Relaxed structures from a DFT study of Cl on S's site in Sb2S3 (Pnma)

They can include metastable forms and reference structures, such as a clean host or a free molecule. Learned potentials proposed many of the starting structures, and made any amorphous part.

A periodic cell (ClS35Sb24, charge +1), relaxed in r2SCAN+rVV10:
60
Lattice="0 0 -11.2231 0 -11.4668 0 -11.522 0 0" pbc="T T T"
Sb -11.519 -10.304 -11.188
Sb -9.608 -6.899 -10.5
Sb -1.907 -6.899 -10.512
Sb -5.75 -6.818 -10.333
S -9.611 -1.427 -10.2
S -5.779 -1.414 -10.191
S -1.933 -1.423 -10.197
S -5.768 -9.178 -9.615
S -9.569 -9.161 -9.502
S -1.938 -9.157 -9.502
Sb -7.691 -2.525 -8.935
Sb -3.846 -2.516 -8.931
Sb -0.008 -2.513 -8.923
S -11.511 -6.235 -8.77
S -3.865 -6.252 -8.708
S -7.645 -6.249 -8.699
S -7.685 -0.529 -7.375
S -3.844 -0.524 -7.378
S 0.001 -0.518 -7.389
Sb -11.497 -8.259 -7.288
Sb -7.665 -8.295 -7.132
Sb -3.813 -8.302 -7.132
S -9.593 -3.453 -6.633
S -1.91 -3.455 -6.639
S -5.75 -3.446 -6.624
S -9.59 -7.175 -5.98
S -1.89 -7.174 -5.989
S -5.731 -7.166 -5.91
Sb -9.599 -1.195 -5.644
Sb -5.766 -1.191 -5.626
Sb -1.927 -1.197 -5.646
Sb -11.496 -4.577 -4.884
Sb -7.652 -4.563 -4.879
Sb -3.829 -4.566 -4.883
Cl -0.055 -10.057 -4.574
S -7.694 -9.966 -4.538
S -3.842 -9.97 -4.548
S -11.517 -2.329 -3.876
S -7.677 -2.305 -3.883
S -3.829 -2.309 -3.88
Sb -5.762 -8.891 -3.323
Sb -9.46 -8.869 -3.069
Sb -2.056 -8.87 -3.107
S -9.575 -5.242 -3.128
S -5.744 -5.216 -3.126
S -1.909 -5.238 -3.13
S -9.642 -10.985 -1.79
S -5.758 -10.958 -1.812
S -1.883 -10.968 -1.783
Sb -9.575 -3.228 -1.606
Sb -5.739 -3.205 -1.607
Sb -1.896 -3.228 -1.61
S -7.757 -8.089 -1.172
S -3.767 -8.079 -1.139
S -11.517 -8.024 -0.98
S -11.49 -4.317 -0.327
S -7.645 -4.299 -0.319
S -3.821 -4.296 -0.323
Sb -7.657 -10.337 -0.058
Sb -3.863 -10.329 -0.052

A periodic cell (ClS35Sb24, charge -1), relaxed in r2SCAN+rVV10 with forces of up to 0.12 eV/Å left:
60
Lattice="0 0 -11.2231 0 -11.4668 0 -11.522 0 0" pbc="T T T"
Sb -9.592 -6.936 -10.454
Sb -1.901 -6.944 -10.491
Sb -5.777 -6.926 -10.418
S -9.62 -1.48 -10.165
S -5.789 -1.521 -10.137
S -1.939 -1.53 -10.149
S -5.8 -9.182 -9.413
S -9.6 -9.104 -9.252
S -1.867 -9.139 -9.347
Sb -11.516 -2.582 -8.887
Sb -7.714 -2.623 -8.906
Sb -3.856 -2.639 -8.884
S -3.86 -6.248 -8.697
S -7.642 -6.241 -8.627
S -0.012 -6.203 -8.629
Sb -11.418 -8.303 -7.362
Sb -3.816 -8.345 -7.367
S -7.674 -0.585 -7.393
S -3.828 -0.6 -7.397
S 0 -0.553 -7.391
Sb -7.729 -8.352 -7.238
S -9.594 -3.475 -6.589
S -5.757 -3.467 -6.609
S -1.901 -3.465 -6.602
S -5.684 -7.156 -5.95
S -2.011 -7.158 -5.957
S -9.578 -7.224 -5.893
Sb -5.724 -1.198 -5.612
Sb -1.893 -1.198 -5.64
Sb -9.51 -1.147 -5.617
Sb -11.476 -4.56 -4.864
Sb -7.7 -4.57 -4.892
Sb -3.84 -4.574 -4.825
S -7.788 -10.138 -4.691
Cl -11.433 -10.132 -4.573
S -3.855 -10.101 -4.646
S -7.67 -2.297 -3.89
S -3.842 -2.291 -3.857
S -0.004 -2.316 -3.837
Sb -5.394 -8.4 -3.727
Sb -2.5 -8.203 -3.653
Sb -9.482 -9.014 -3.431
S -9.581 -5.217 -3.108
S -5.768 -5.185 -3.096
S -1.908 -5.183 -3.094
S -9.602 -11.003 -1.808
S -5.717 -10.885 -1.752
S -1.927 -10.941 -1.762
Sb -9.585 -3.198 -1.578
Sb -5.743 -3.179 -1.537
Sb -1.894 -3.151 -1.538
S -11.491 -7.995 -0.908
S -7.743 -8.015 -0.937
S -3.808 -8.034 -0.817
S -11.496 -4.313 -0.326
S -7.666 -4.32 -0.311
S -3.824 -4.311 -0.312
Sb -0.081 -10.357 -0.181
Sb -3.813 -10.413 -0.125
Sb -7.562 -10.34 -0.131

A periodic cell (ClS35Sb24, atomic moments summing to 0.5 μB), relaxed in r2SCAN+rVV10:
60
Lattice="0 0 -11.2231 0 -11.4668 0 -11.522 0 0" pbc="T T T"
Sb -9.626 -6.89 -10.478
Sb -1.937 -6.894 -10.498
Sb -5.733 -6.853 -10.398
S -9.599 -1.444 -10.2
S -5.765 -1.435 -10.194
S -1.918 -1.435 -10.187
S -9.617 -9.143 -9.466
S -5.843 -9.148 -9.476
S -1.935 -9.144 -9.471
Sb -11.517 -2.551 -8.939
Sb -7.675 -2.549 -8.945
Sb -3.838 -2.549 -8.947
S -7.697 -6.222 -8.683
S -3.867 -6.239 -8.696
S -0.013 -6.21 -8.721
S -11.493 -0.556 -7.404
S -3.824 -0.552 -7.393
S -7.66 -0.541 -7.403
Sb -11.487 -8.235 -7.267
Sb -7.688 -8.25 -7.201
Sb -3.84 -8.289 -7.16
S -9.569 -3.507 -6.649
S -5.738 -3.47 -6.635
S -1.894 -3.462 -6.638
S -9.627 -7.164 -5.93
S -5.745 -7.179 -5.906
S -1.938 -7.2 -5.923
Sb -9.578 -1.231 -5.675
Sb -5.748 -1.212 -5.65
Sb -1.906 -1.206 -5.648
Sb -11.458 -4.583 -4.888
Sb -7.628 -4.58 -4.889
Sb -3.797 -4.596 -4.86
Cl -11.189 -10.184 -4.718
S -3.896 -10.052 -4.582
S -7.669 -10.005 -4.522
S -11.495 -2.322 -3.892
S -7.641 -2.327 -3.885
S -3.808 -2.318 -3.889
Sb -5.748 -8.921 -3.325
Sb -2.139 -8.797 -3.314
Sb -9.494 -8.923 -3.172
S -9.562 -5.224 -3.127
S -5.72 -5.226 -3.113
S -1.889 -5.223 -3.116
S -9.648 -10.969 -1.76
S -5.771 -10.934 -1.75
S -1.986 -10.859 -1.787
Sb -9.563 -3.204 -1.606
Sb -5.728 -3.196 -1.614
Sb -1.88 -3.196 -1.621
S -7.76 -8.056 -1.093
S -0.023 -7.985 -0.988
S -3.889 -7.988 -0.928
S -11.48 -4.301 -0.345
S -7.642 -4.297 -0.334
S -3.801 -4.285 -0.33
Sb -7.71 -10.293 -0.012
Sb -3.891 -10.282 -0.003
Sb -0.099 -10.266 -0.037

A periodic cell (ClS35Sb24, charge +1), relaxed in r2SCAN+rVV10:
60
Lattice="0 0 -11.2231 0 -11.4668 0 -11.522 0 0" pbc="T T T"
Sb -5.756 -6.947 -10.587
Sb -9.538 -6.822 -10.302
Sb -1.972 -6.821 -10.297
S -9.663 -1.402 -10.209
S -5.781 -1.419 -10.185
S -1.903 -1.407 -10.208
S -9.635 -9.16 -9.5
S -5.758 -9.161 -9.493
S -1.889 -9.157 -9.494
Sb -7.697 -2.496 -8.909
Sb -3.858 -2.497 -8.908
Sb -0.016 -2.535 -8.933
S -7.691 -6.245 -8.687
S -3.821 -6.239 -8.682
S -11.52 -6.219 -8.612
S -7.706 -0.495 -7.392
S -3.836 -0.497 -7.391
S -0.011 -0.538 -7.388
Sb -11.505 -8.317 -7.173
Sb -7.652 -8.312 -7.177
Sb -3.836 -8.307 -7.184
S -5.762 -3.418 -6.694
S -9.593 -3.442 -6.634
S -1.925 -3.444 -6.633
S -5.746 -7.176 -5.962
S -9.572 -7.222 -5.905
S -1.911 -7.229 -5.901
Sb -9.617 -1.183 -5.64
Sb -5.769 -1.185 -5.65
Sb -1.927 -1.186 -5.638
Sb -7.682 -4.552 -4.868
Sb -3.822 -4.555 -4.868
Sb -11.514 -4.549 -4.891
S -0.022 -10.062 -4.598
S -7.7 -10.036 -4.557
S -3.864 -10.033 -4.558
S -7.666 -2.286 -3.897
S -3.86 -2.289 -3.899
S -0.002 -2.294 -3.891
Sb -9.61 -8.926 -3.389
Sb -1.948 -8.928 -3.383
Sb -5.777 -8.92 -3.235
S -9.589 -5.2 -3.139
S -5.752 -5.213 -3.119
S -1.917 -5.202 -3.14
S -9.621 -10.924 -1.767
S -5.767 -10.949 -1.761
S -1.908 -10.931 -1.769
Sb -9.588 -3.194 -1.594
Sb -5.745 -3.21 -1.587
Sb -1.906 -3.196 -1.594
Cl -0.005 -8.072 -1.038
S -7.674 -8.001 -0.992
S -3.851 -8.008 -1.006
S -11.504 -4.305 -0.35
S -7.671 -4.294 -0.316
S -3.81 -4.294 -0.317
Sb -0.004 -10.436 -0.003
Sb -7.696 -10.28 -0.006
Sb -3.835 -10.283 -0.014

A periodic cell (ClS35Sb24, charge -1), relaxed in r2SCAN+rVV10:
60
Lattice="0 0 -11.2231 0 -11.4668 0 -11.522 0 0" pbc="T T T"
Sb -0.021 -10.805 -11.146
Sb -5.758 -6.871 -10.558
S -9.809 -1.234 -10.362
S -5.752 -1.181 -10.431
Sb -9.579 -6.848 -10.343
Sb -1.949 -6.841 -10.348
S -1.781 -1.229 -10.27
S -5.767 -9.108 -9.517
S -9.607 -9.137 -9.438
S -1.93 -9.126 -9.441
Sb -7.265 -2.625 -9.075
Sb -0.003 -2.497 -9.123
Sb -4.262 -2.612 -9.024
S -7.689 -6.214 -8.71
S -3.838 -6.205 -8.703
S 0.001 -6.213 -8.632
S -11.483 -0.568 -7.352
S -7.535 -0.631 -7.359
S -3.977 -0.628 -7.356
Sb -11.499 -8.306 -7.203
Sb -7.668 -8.284 -7.2
Sb -3.823 -8.279 -7.204
S -9.518 -3.537 -6.565
S -1.943 -3.527 -6.593
S -5.738 -3.551 -6.296
S -5.749 -7.132 -5.962
S -9.577 -7.191 -5.929
S -1.906 -7.203 -5.921
Sb -1.895 -1.26 -5.682
Sb -9.551 -1.246 -5.702
Sb -5.741 -1.188 -5.563
Sb -11.49 -4.571 -4.843
Sb -7.668 -4.6 -4.766
Sb -3.788 -4.596 -4.771
S -7.709 -9.982 -4.565
S -3.869 -9.988 -4.57
S -0.025 -10.038 -4.584
S -11.511 -2.275 -3.92
S -7.712 -2.358 -3.713
S -3.755 -2.344 -3.732
Sb -9.638 -8.914 -3.324
Sb -1.928 -8.927 -3.331
Sb -5.783 -8.846 -3.314
S -5.718 -5.268 -3.011
S -9.65 -5.218 -3.014
S -1.824 -5.216 -3.014
S -1.941 -10.963 -1.804
S -9.596 -10.939 -1.807
S -5.769 -10.856 -1.797
Sb -5.725 -3.159 -1.682
Sb -9.609 -3.15 -1.575
Sb -1.87 -3.164 -1.562
Cl -0.016 -7.942 -1.092
S -7.69 -7.943 -1.02
S -3.836 -7.944 -1.022
S -7.643 -4.209 -0.296
S -3.809 -4.225 -0.287
S -11.494 -4.268 -0.199
Sb -7.704 -10.219 -0.04
Sb -3.844 -10.222 -0.046

A periodic cell (ClS35Sb24, atomic moments summing to 0.5 μB), relaxed in r2SCAN+rVV10 with forces of up to 0.10 eV/Å left:
60
Lattice="0 0 -11.2231 0 -11.4668 0 -11.522 0 0" pbc="T T T"
Sb -7.716 -10.28 -11.217
Sb -5.765 -6.938 -10.562
Sb -9.564 -6.883 -10.362
Sb -1.956 -6.878 -10.358
S -9.642 -1.403 -10.202
S -5.781 -1.426 -10.183
S -1.945 -1.413 -10.185
S -9.625 -9.181 -9.485
S -5.766 -9.169 -9.499
S -1.917 -9.164 -9.465
Sb -0.017 -2.532 -8.972
Sb -7.67 -2.551 -8.917
Sb -3.882 -2.55 -8.916
S -11.517 -6.233 -8.658
S -7.699 -6.25 -8.719
S -3.832 -6.245 -8.714
S -7.684 -0.536 -7.394
S -3.855 -0.536 -7.387
S -0.006 -0.541 -7.39
Sb -11.501 -8.309 -7.191
Sb -7.667 -8.303 -7.196
Sb -3.821 -8.303 -7.208
S -9.592 -3.457 -6.62
S -5.758 -3.455 -6.606
S -1.927 -3.457 -6.619
S -5.752 -7.167 -5.964
S -9.576 -7.205 -5.919
S -1.908 -7.215 -5.923
Sb -9.605 -1.19 -5.655
Sb -1.925 -1.189 -5.65
Sb -5.765 -1.189 -5.628
Sb -11.513 -4.557 -4.858
Sb -3.831 -4.559 -4.855
Sb -7.681 -4.555 -4.848
S -7.714 -10.04 -4.557
S -3.862 -10.045 -4.565
S -0.022 -10.032 -4.587
S -7.675 -2.289 -3.868
S -3.848 -2.292 -3.867
S 0 -2.287 -3.888
Sb -9.625 -8.911 -3.346
Sb -5.782 -8.947 -3.279
Sb -1.945 -8.928 -3.346
S -9.597 -5.19 -3.105
S -5.753 -5.215 -3.095
S -1.908 -5.189 -3.11
S -9.615 -10.965 -1.8
S -1.928 -10.979 -1.8
S -5.767 -10.949 -1.756
Sb -9.592 -3.169 -1.578
Sb -5.748 -3.193 -1.589
Sb -1.899 -3.167 -1.593
Cl -0.014 -7.817 -1.233
S -7.68 -8.018 -1.005
S -3.851 -8.016 -1.007
S -11.501 -4.261 -0.307
S -7.674 -4.277 -0.306
S -3.809 -4.275 -0.314
Sb -0.005 -10.663 -0.081
Sb -3.83 -10.283 -0.005

A periodic cell (ClS35Sb24, charge +1), relaxed in r2SCAN+rVV10:
60
Lattice="0 0 -11.2231 0 -11.4668 0 -11.522 0 0" pbc="T T T"
Sb -9.5 -6.966 -10.603
Sb -2.025 -6.966 -10.611
Sb -5.758 -6.843 -10.368
S -9.617 -1.419 -10.184
S -5.781 -1.433 -10.184
S -1.95 -1.418 -10.188
S -9.618 -9.168 -9.511
S -5.76 -9.162 -9.479
S -1.905 -9.167 -9.512
Sb -7.697 -2.532 -8.914
Sb -3.855 -2.53 -8.913
Sb -0.019 -2.522 -8.93
S -7.691 -6.253 -8.713
S -3.824 -6.252 -8.719
Cl -11.511 -6.24 -8.597
S -7.692 -0.531 -7.377
S -3.851 -0.529 -7.377
S -0.011 -0.527 -7.376
Sb -7.674 -8.304 -7.221
Sb -3.808 -8.302 -7.221
Sb -11.499 -8.409 -6.92
S -9.603 -3.452 -6.623
S -5.761 -3.455 -6.624
S -1.92 -3.45 -6.619
S -5.741 -7.215 -5.958
S -9.57 -7.182 -5.897
S -1.903 -7.175 -5.91
Sb -9.604 -1.199 -5.63
Sb -5.772 -1.196 -5.628
Sb -1.939 -1.197 -5.631
Sb -7.674 -4.553 -4.86
Sb -3.838 -4.553 -4.858
Sb -11.514 -4.552 -4.848
S -7.687 -10.033 -4.575
S -3.868 -10.036 -4.575
S -0.02 -9.964 -4.596
S -7.68 -2.294 -3.876
S -3.849 -2.294 -3.874
S -0.004 -2.293 -3.857
Sb -5.774 -8.911 -3.396
Sb -9.573 -8.9 -3.267
Sb -1.976 -8.903 -3.268
S -9.593 -5.204 -3.103
S -5.757 -5.216 -3.115
S -1.913 -5.204 -3.105
S -9.601 -10.945 -1.792
S -5.763 -10.873 -1.76
S -1.928 -10.945 -1.795
Sb -9.595 -3.191 -1.575
Sb -5.746 -3.216 -1.578
Sb -1.899 -3.192 -1.576
S 0 -8.04 -1.061
S -7.713 -7.991 -0.978
S -3.815 -7.986 -0.975
S -11.503 -4.285 -0.311
S -7.666 -4.306 -0.304
S -3.814 -4.31 -0.307
Sb -7.694 -10.308 -0.007
Sb -3.838 -10.305 -0.002
Sb -0.009 -10.3 -0.027

A periodic cell (ClS35Sb24, charge -1), relaxed in r2SCAN+rVV10 with forces of up to 0.13 eV/Å left:
60
Lattice="0 0 -11.2231 0 -11.4668 0 -11.522 0 0" pbc="T T T"
Sb -9.416 -6.935 -10.541
Sb -2.016 -6.844 -10.482
Sb -5.664 -6.847 -10.286
S -9.601 -1.399 -10.201
S -5.773 -1.439 -10.179
S -1.932 -1.413 -10.209
S -1.828 -9.145 -9.658
S -9.641 -9.182 -9.608
S -5.759 -9.192 -9.536
Sb -7.691 -2.555 -8.954
Sb -3.847 -2.589 -8.96
Sb -0.009 -2.557 -9.019
S -7.686 -6.253 -8.699
S -3.765 -6.302 -8.718
Cl -0.022 -6.17 -8.723
S -11.501 -0.57 -7.398
S -7.683 -0.576 -7.384
S -3.836 -0.57 -7.422
Sb -7.73 -8.257 -6.973
Sb -3.463 -8.742 -6.85
Sb -0.52 -8.945 -6.767
S -5.73 -3.492 -6.683
S -1.91 -3.454 -6.652
S -9.602 -3.494 -6.618
S -5.799 -7.187 -5.864
S -1.913 -7.081 -5.857
S -9.451 -7.09 -5.728
Sb -1.913 -1.165 -5.728
Sb -9.539 -1.251 -5.588
Sb -5.783 -1.255 -5.636
Sb -7.75 -4.736 -4.908
Sb -3.867 -4.568 -4.883
Sb -0.018 -4.566 -4.889
S -7.65 -10.045 -4.617
S -3.858 -10.002 -4.593
S -0.054 -10.002 -4.487
S -11.507 -2.303 -3.886
S -7.663 -2.334 -3.923
S -3.854 -2.307 -3.894
Sb -5.794 -8.79 -3.509
Sb -9.525 -8.805 -3.316
S -9.601 -5.181 -3.1
S -5.748 -5.207 -3.114
S -1.91 -5.161 -3.099
Sb -1.906 -8.809 -3.042
S -9.545 -10.919 -1.875
S -1.971 -10.936 -1.821
S -5.737 -10.833 -1.83
Sb -5.745 -3.168 -1.643
Sb -9.558 -3.112 -1.635
Sb -1.886 -3.119 -1.625
S -11.511 -8.049 -1.234
S -7.701 -7.956 -1.022
S -3.811 -7.949 -1.009
S -11.473 -4.202 -0.362
S -3.803 -4.234 -0.36
S -7.663 -4.261 -0.346
Sb -11.477 -10.253 -0.07
Sb -7.673 -10.265 -0.071
Sb -3.9 -10.251 -0.029

A periodic cell (ClS35Sb24, atomic moments summing to 0.5 μB), relaxed in r2SCAN+rVV10 with forces of up to 0.20 eV/Å left:
60
Lattice="0 0 -11.2231 0 -11.4668 0 -11.522 0 0" pbc="T T T"
Sb -7.648 -10.249 -11.199
Sb -9.585 -6.858 -10.467
Sb -1.907 -6.861 -10.487
Sb -5.773 -6.831 -10.388
S -9.639 -1.424 -10.215
S -5.817 -1.429 -10.219
S -1.963 -1.419 -10.214
S -1.892 -9.129 -9.501
S -9.594 -9.099 -9.419
S -5.686 -9.098 -9.399
Sb -7.723 -2.549 -8.979
Sb -3.88 -2.531 -8.978
Sb -0.035 -2.533 -8.968
S -7.654 -6.197 -8.665
S -3.77 -6.204 -8.658
S -0.012 -6.2 -8.689
S -7.712 -0.544 -7.416
S -3.885 -0.532 -7.431
S -0.038 -0.54 -7.429
Sb -11.504 -8.249 -7.285
Sb -7.644 -8.272 -7.212
Sb -3.796 -8.26 -7.228
S -1.952 -3.511 -6.679
S -9.623 -3.453 -6.649
S -5.774 -3.468 -6.644
S -9.581 -7.211 -5.952
S -5.717 -7.19 -5.924
S -1.865 -7.235 -5.849
Sb -9.627 -1.193 -5.68
Sb -5.797 -1.198 -5.682
Sb -1.962 -1.243 -5.704
Sb -7.699 -4.587 -4.898
Sb -3.869 -4.594 -4.896
Sb -0.029 -4.587 -4.897
Cl -0.38 -10.173 -4.738
S -7.66 -10.064 -4.624
S -3.912 -10.043 -4.521
S -7.713 -2.31 -3.923
S -3.87 -2.33 -3.9
S -0.033 -2.312 -3.912
Sb -5.838 -8.915 -3.377
Sb -2.064 -8.888 -3.316
Sb -9.377 -8.775 -3.313
S -9.616 -5.206 -3.133
S -5.787 -5.207 -3.131
S -1.932 -5.21 -3.129
S -1.893 -10.91 -1.761
S -9.507 -10.822 -1.78
S -5.788 -10.891 -1.744
Sb -9.603 -3.184 -1.628
Sb -5.758 -3.181 -1.631
Sb -1.925 -3.181 -1.637
S -3.804 -7.999 -1.045
S -11.471 -7.947 -0.994
S -7.618 -7.934 -0.861
S -11.518 -4.266 -0.351
S -3.839 -4.27 -0.352
S -7.678 -4.275 -0.346
Sb -11.471 -10.229 -0.061
Sb -3.811 -10.255 -0.035

A periodic cell (ClS35Sb24, charge -1), relaxed in r2SCAN+rVV10 with forces of up to 0.14 eV/Å left:
60
Lattice="0 0 -11.2231 0 -11.4668 0 -11.522 0 0" pbc="T T T"
Sb -9.712 -6.905 -10.552
Sb -1.983 -6.945 -10.589
Sb -5.839 -6.852 -10.44
S -9.586 -1.408 -10.098
S -5.746 -1.404 -10.089
S -1.891 -1.462 -10.047
S -1.956 -9.151 -9.478
S -5.849 -9.12 -9.491
S -9.596 -9.091 -9.419
Sb -7.655 -2.512 -8.852
S -3.919 -6.219 -8.758
S -0.044 -6.221 -8.759
Sb -11.479 -2.556 -8.791
Sb -3.84 -2.555 -8.796
S -7.694 -6.173 -8.716
Sb -11.446 -8.26 -7.357
Sb -3.918 -8.269 -7.312
Sb -7.744 -8.239 -7.296
S -11.478 -0.526 -7.303
S -7.629 -0.503 -7.309
S -3.81 -0.543 -7.302
S -1.863 -3.429 -6.556
S -9.539 -3.438 -6.52
S -5.728 -3.444 -6.527
S -1.956 -7.112 -6.079
S -9.636 -7.13 -5.972
S -5.769 -7.159 -5.932
Sb -9.53 -1.123 -5.59
Sb -5.684 -1.201 -5.517
Sb -1.891 -1.209 -5.518
Sb -11.42 -4.509 -4.792
Sb -7.605 -4.518 -4.809
Cl -11.402 -10.066 -4.627
S -7.769 -9.972 -4.601
S -3.87 -9.931 -4.579
Sb -3.773 -4.773 -4.595
S -7.623 -2.269 -3.797
S -3.798 -2.323 -3.766
S -11.477 -2.248 -3.799
Sb -2.569 -7.918 -3.683
Sb -5.742 -8.736 -3.562
Sb -9.589 -8.912 -3.282
S -9.545 -5.156 -3.029
S -5.732 -5.174 -2.957
S -1.806 -5.093 -2.957
S -9.663 -10.953 -1.814
S -1.921 -10.965 -1.765
S -5.786 -10.872 -1.847
Sb -9.541 -3.133 -1.488
Sb -5.694 -3.071 -1.521
Sb -1.86 -2.994 -1.422
S -7.788 -8.015 -1.088
S -3.861 -8.026 -0.997
S -0.041 -7.999 -0.978
S -7.613 -4.215 -0.252
S -3.779 -4.19 -0.255
Sb -3.812 -10.38 -0.21
S -11.46 -4.227 -0.246
Sb -7.661 -10.272 -0.11
Sb -0.141 -10.338 -0.109

A periodic cell (ClS71Sb48, charge +1), relaxed in r2SCAN+rVV10:
120
Lattice="0 11.4668 -11.2231 0 -11.4668 -11.2231 -11.522 0 -11.2231" pbc="T T T"
S -11.517 -0.491 -29.809
Sb -11.516 3.245 -29.722
Sb -9.585 -1.145 -28.063
S -7.611 1.53 -26.948
S -11.52 -2.284 -26.286
S -7.671 -2.279 -26.297
S -9.595 -5.212 -25.542
Sb -9.41 2.618 -25.474
S -9.594 6.241 -25.545
S -9.614 0.482 -24.233
S -5.69 0.528 -24.228
Sb -9.597 -3.193 -24.027
Sb -5.747 -3.189 -24.019
S -7.718 3.372 -23.609
S -11.512 -7.991 -23.4
S -11.514 3.425 -23.44
S -11.519 -4.279 -22.757
S -7.665 -4.282 -22.75
S -11.515 7.165 -22.74
S -7.683 7.188 -22.742
Sb -7.622 1.136 -22.478
Sb -3.81 1.179 -22.468
Sb -11.506 1.161 -22.43
Sb -9.596 -6.887 -21.707
Sb -9.609 4.575 -21.64
Sb -5.687 4.62 -21.603
S -9.59 -1.435 -21.398
S -5.76 -1.42 -21.391
S -1.909 -1.423 -21.384
S -9.6 10.047 -21.385
S -5.805 2.293 -20.774
S -9.597 -9.131 -20.666
S -9.566 2.28 -20.728
S -1.917 2.333 -20.676
Sb -11.518 -2.525 -20.132
Sb -7.673 -2.528 -20.129
Sb -3.83 -2.508 -20.12
Sb -11.513 8.959 -20.103
Sb -7.681 8.958 -20.117
S -7.63 -6.252 -19.909
S -11.52 -6.2 -19.942
S -3.82 -6.242 -19.915
S -11.504 5.193 -19.936
S -7.679 5.226 -19.909
S -3.883 5.206 -19.916
S -11.515 -0.514 -18.607
S -7.68 -0.516 -18.597
S -3.842 -0.493 -18.59
S -7.675 10.976 -18.584
Sb -11.506 3.149 -18.377
Sb -7.679 3.194 -18.393
Sb -7.675 -8.29 -18.33
Sb -3.839 3.179 -18.317
S -9.604 -3.45 -17.844
S -5.756 -3.43 -17.831
S -1.92 -3.417 -17.831
S -5.756 8.042 -17.828
S -9.596 8.06 -17.822
S -9.587 -7.17 -17.168
S -1.885 -7.173 -17.162
S -9.606 4.296 -17.155
S -1.936 4.307 -17.169
S -5.721 -7.168 -17.128
S -5.783 4.305 -17.117
Sb -9.6 -1.187 -16.853
Sb -5.769 -1.169 -16.842
Sb -1.926 -1.155 -16.846
Sb -5.745 10.302 -16.836
Sb -11.517 -4.569 -16.083
Sb -7.68 -4.56 -16.078
Sb -3.848 -4.546 -16.071
Sb 0.001 -4.54 -16.059
Sb -7.671 6.927 -16.068
Sb -3.835 6.91 -16.073
S -3.768 -10.033 -15.795
S -11.505 1.44 -15.797
S -7.722 1.435 -15.788
Cl -0.06 1.431 -15.773
S -3.898 1.524 -15.724
S -11.515 -2.311 -15.092
S -7.686 -2.296 -15.089
S -3.844 -2.287 -15.075
S -3.826 9.176 -15.086
Sb -5.66 -8.894 -14.524
Sb -1.888 -8.92 -14.527
Sb -9.607 2.546 -14.522
Sb -5.838 2.574 -14.508
S -5.763 -5.207 -14.322
S -1.92 -5.214 -14.319
Sb -2.072 2.612 -14.283
S -1.92 6.243 -14.32
S -5.754 6.262 -14.319
S -1.879 -10.924 -12.98
S -9.619 0.55 -12.969
S -5.809 0.53 -12.991
S -1.909 0.498 -12.992
Sb -9.602 -3.208 -12.791
Sb -5.768 -3.189 -12.798
Sb -1.923 -3.193 -12.806
Sb -1.909 8.261 -12.792
S -3.788 3.382 -12.342
S -3.801 -8.005 -12.206
S -7.705 3.466 -12.189
S -3.851 -4.283 -11.528
S -3.828 7.188 -11.52
Sb 0 -10.277 -11.191
Sb -3.877 1.142 -11.238
Sb -7.689 1.182 -11.232
Sb -1.891 -6.895 -10.503
Sb -5.811 4.611 -10.382
Sb -1.905 4.567 -10.435
S -5.758 -1.421 -10.161
S -1.923 -1.434 -10.173
S -5.71 2.299 -9.518
S -1.925 2.282 -9.497
Sb -3.839 -2.528 -8.902
S -3.83 -0.516 -7.371
Sb -3.818 3.19 -7.182
S -1.912 -3.448 -6.622
Sb -1.909 -1.185 -5.629
